First-principles data

## VCrB4 (Pmma, no. 51)
r²SCAN results
net moment: 0.4 μB per atom

## Te (P3121, no. 152), -1.2% uniaxial strain along [0001]
PBEsol results
remark: doubtful: it relaxed to a cell whose proportions differ from the given one's by over 8%
volume: 32 Å³ per atom
expt.: unstrained Te (P3121): volume 33.99 Å³/atom (diffraction)

## HgMg2S2Te (P3m1, no. 156), +1% uniaxial strain along [0001]
r²SCAN results
energy relative to the unstrained cell: 0.531 meV/atom
uniaxial stress, positive in tension: 0.634 GPa

## Sc6FeAl2 (P-62m, no. 189)
MACE-MPA-0 (machine-learned potential) results
bulk modulus: 63 GPa